Calculated properties

optB88-vdW predicts that PtS2 (P-3m1, No. 164) (remark: doubtful: it relaxed to a cell whose proportions differ from the given one's by over 8%) has a shear modulus (Hill average) of 34.79 GPa, a Young's modulus (Hill average) of 84.80 GPa, an elastic constant C11 of 194.9 GPa, an elastic constant C12 of 58.01 GPa and an elastic constant C13 of 27.00 GPa.
DFT-PBE predicts that Al3As2Bi (P3m1, No. 156) (remark: without LO-TO splitting) has a top optical phonon of 346 cm-1.
r2SCAN+rVV10 gives TaRhCo2 (P4/mmm, No. 123) a volume of 12.5 Å³/atom.
DFT-PBE predicts that spinel CuIr2S4 (-1.5% biaxial strain in the (001) plane) has a density of 7.939 g/cm³, a mean distance to the nearest neighbour of 2.330 Å, a shortest distance from S to its first shell of neighbours of 2.314 Å, a longest distance from S to its first shell of neighbours of 2.382 Å and a strain normal to the (001) plane of 1.477 %. As measured, unstrained CuIr2S4 (cuproiridisite, Fd-3m) has a density of 7.84 g/cm³.
hybrid DFT (HSE06) predicts that Sc2Ge2Te5 (P-3m1, No. 164) has a calculated band gap of 1.03 eV.
DFT-PBE predicts that Ba2BiTaO6 (R-3, No. 148) (+2% biaxial strain in the (0001) plane) has a lattice constant a of 6.277 Å, a lattice constant c of 14.61 Å, a density of 7.599 g/cm³, a mean distance to the nearest neighbour of 2.218 Å, a shortest distance from Ta to its first shell of neighbours of 2.024 Å and a longest distance from Ta to its first shell of neighbours of 2.024 Å.
hybrid DFT (HSE06) predicts that YbMg2Bi2 (P-3m1) (-1.2% biaxial strain in the (0001) plane) (remark: 4f levels left out) has a calculated smallest direct gap of 1.062 eV. As measured, unstrained YbMg2Bi2 (P-3m1) has a band gap of 0.3 eV (powder, thermal gap from Arrhenius fit of intrinsic resistivity).
CHGNet 0.3.0 (machine-learned potential) gives ordered PtGe0.25Si0.75 (Pm, No. 6) (remark: doubtful: it relaxed to a cell whose proportions differ from the given one's by over 8%) a volume of 16.3 Å³/atom.
DFT-PBE gives ordered Hf0.25Zr0.25Ti0.5O2 (Pm, No. 6) a volume of 19.0 Å³/atom.
DFT (r2SCAN) gives KLuS2 (R-3m, No. 166) (-3% biaxial strain in the (10-10) plane) a static permittivity of 10.5.
DFT-PBEsol gives Cu3SbS4 (I-43m, No. 217) (on the lattice of Na3SbS4) a density of states within about 0.2 eV of the Fermi level of 0.679 states/eV per atom.
DFT-PBE gives Ir3VO8 (Cmmm, No. 65) (on the lattice of Nb3VO8) a density of states within about 0.4 eV of the Fermi level of 0.559 states/eV per atom and a spin polarisation near the Fermi level of 18.59 %.
rev-vdW-DF2 gives KFe2As2 (I4/mmm, No. 139) (-4.5% uniaxial strain along [110]) a net moment of 0.33 μB/atom.
GW (G0W0 from PBEsol) predicts that ordered Ga0.75Al0.25P (P3m1, No. 156) (-1% uniaxial strain along [0001]) has a calculated band gap of 2.12 eV.
DFT-PBEsol gives CrTiCN (Cm) (+3% biaxial strain in the (001) plane) a volume of 9.4 Å³/atom.
DFT-PBE gives L12 NbCo3 a volume of 12.0 Å³/atom.